| formula | symmetry | system | method | remark | result | measured |
|---|---|---|---|---|---|---|
| Y2Rh3Ge | R-3m | - | LDA | - | DOS near EF (about ±0.4 eV) 0.539 states/eV per atom | - |
| americium(III) oxybromide | P4/nmm | neutral Cu interstitial, 24-atom cell | r²SCAN | - | total spin magnetic moment of the cell 49 μ_B; max. atomic spin moment ms 5.490 μ_B | - |
| Sn2OF5 | C2/m | - | RS-DDH | - | theoretical largest Eg near the Fermi energy 4.750 eV; theoretical energy separation between the highest filled and lowest empty states 4.750 eV | - |
| Ti2TaNbN4 | I4/mmm | - | MACE-MPA-0 (machine-learned potential) | - | atomic volume 10.2 Å³ per atom | - |
| Mo3VSe8 | P-6m2 | Ga on the Mo site (site 2 of 2), 1 in 9 | r2SCAN+rVV10 | - | unit-cell edge length a 3.349 Å; unit-cell parameter c 25.89 Å; average distance from the dopant site to its 6 nearest neighbors 2.599 Å; volume change per atom 1.481 % | - |
| CrIr5 | P4/mmm | (110) surface plane, 3.8 Å film | HSE | doubtful: it includes the strain energy of another functional's geometry | surface energy γ 3.31 J/m2 | - |
| Mn2IrCo2PtAl2 | P-4m2 | - | PBEsol+DMFT | - | long-time d-shell moment in the paramagnet (maximum over sites) 3.584 μ_B; maximum short-time (τ = 0) d-shell moment 3.741 μ_B | - |
| Co3Al | Fm-3m | Ir on the Co site (next to 4 Al and 4 Co), 1 in 24 | GGA-PBEsol | - | DOS near EF (about ±0.4 eV) 1.165 states/eV per atom; electron spin polarization in an energy window around EF -64.36 %; total spin magnetic moment of the cell 31.31 μ_B; max. atomic spin moment ms 1.718 μ_B | - |
| MgZn3Se2TeS | Cm | - | GGA-PBEsol | - | conduction-band effective mass 0.13 m0 | - |
| ZrCl2I2 | P2/c | S on the Cl site, 1 in 12 | r2SCAN+D3(BJ) | - | total spin magnetic moment of the cell 1 μ_B; max. atomic spin moment ms 0.421 μ_B | - |
| Ca3SnF2 | Cmcm | Cd on the Ca site (4-fold site), 1 in 12 | r²SCAN | - | unit-cell edge length a 9.083 Å; b-axis lattice constant 11.78 Å; unit-cell parameter c 5.217 Å; average distance from the dopant site to its 4 nearest neighbors 2.996 Å; volume change per atom 1.779 % | - |
| NbAuSe2 | P6_3/mmc | (10-10) surface plane, 8.9 Å film | r²SCAN | - | work function 4.32 eV | - |
| tetragonal calcium wolframate | - | - | r²SCAN | - | atomic volume 13.0 Å³ per atom | volume = 13.03 Å³/atom (diffraction) |
| Rb2CdZn2S4 | C2/m | (010) surface plane, 7.7 Å film | GAM | - | ionization energy 4.89 eV | - |
| InGa5As3Sb3 | Pm | Pb on the Ga site (site 5 of 5), 1 in 10 | r²SCAN | - | unit-cell edge length a 7.414 Å; b-axis lattice constant 4.290 Å; unit-cell parameter c 10.48 Å; average distance from the dopant site to its 4 nearest neighbors 2.831 Å; volume change per atom 3.652 % | - |
| copper aluminium ditelluride | I-42d | Mo on the Cu site, 1 in 8 | GGA-PBEsol | doubtful: a missing or small moment may come from starting with too little spin, or none | energy of substitution 3.74 eV | - |
| Ti6MnIn2 | P-62m | - | r2SCAN-L | - | DOS near EF (about ±0.4 eV) 1.131 states/eV per atom | - |
| Y2Ag2TeS3 | Cm | - | rSCAN | - | theoretical electronic band gap 1.07 eV | - |
| Ni3RhAg2Cu6 | I4mm | - | HSE | - | DOS near EF (about ±0.4 eV) 0.268 states/eV per atom; electron spin polarization in an energy window around EF -12.25 %; max. atomic spin moment ms 0.959 μ_B | - |
| Hf2ZrSeTe5 | P3m1 | - | LDA | - | DOS near EF (about ±0.4 eV) 0.290 states/eV per atom | - |
| LaRh2NiGa4 | R-3m | - | GGA-PBEsol | - | wavenumber of the lowest-lying optical phonon at the Brillouin zone centre (negative if imaginary) 77.32 cm^-1 | - |
| scandium orthoaluminate | - | (010)-oriented film, about 8 Å thick (on the ordered crystal's own axes) | LDA | - | theoretical electronic band gap 3.63 eV | - |
| RbPt2Se3 | R-3m | S on the Se site, 1 in 12 | HSE | doubtful: it includes the strain energy of another functional's geometry | energy of substitution -0.02 eV | - |
| SrB2MnO6 | R-3 | neutral Mn antisite on the Sr site, 40-atom cell | TPSS | - | theoretical largest Eg near the Fermi energy 1.659 eV; theoretical energy separation between the highest filled and lowest empty states 1.659 eV | - |
| Si2GeSn | Ama2 | - | PET-OMAD-S (machine-learned potential) | - | B0 63 GPa | - |
| Ca2ZrO4 | Pbam | (010) surface plane, 19.6 Å film | SCAN+rVV10 | - | theoretical Eg (direct) 3.866 eV | - |
| HfRuPtSi2 | I-4m2 | neutral Ru antisite on the Pt site, 45-atom cell | r2SCAN+SOC | - | DOS near EF (about ±0.4 eV) 0.353 states/eV per atom | - |
| AgMnO2 | C2/m | (100) surface, 10.7 Å film | r2SCAN+rVV10 | not the ground state; doubtful: it includes the strain energy of another functional's geometry | surface energy γ 0.63 J/m2 | - |
| Ag2GaAl6 | C2/m | - | r²SCAN | - | unit-cell edge length a 9.324 Å; b-axis lattice constant 8.618 Å; unit-cell parameter c 4.080 Å | - |
| Pt2Se3S | P2/m | - | rev-vdW-DF2 | - | atomic volume 20.9 Å³ per atom | - |
| BeZnGe2As4 | I-42m | - | HSE | - | theoretical Eg (direct) 0.748 eV; hole effective mass (harmonic mean over directions) 0.145 m0 | - |
| Sn2S2SeTe | Pm | atomically thin sheet, 1 layer | PET-MAD-S 1.6 (machine-learned potential) | doubtful: it includes the strain energy of another functional's geometry | formation energy per atom -0.33 eV per atom | - |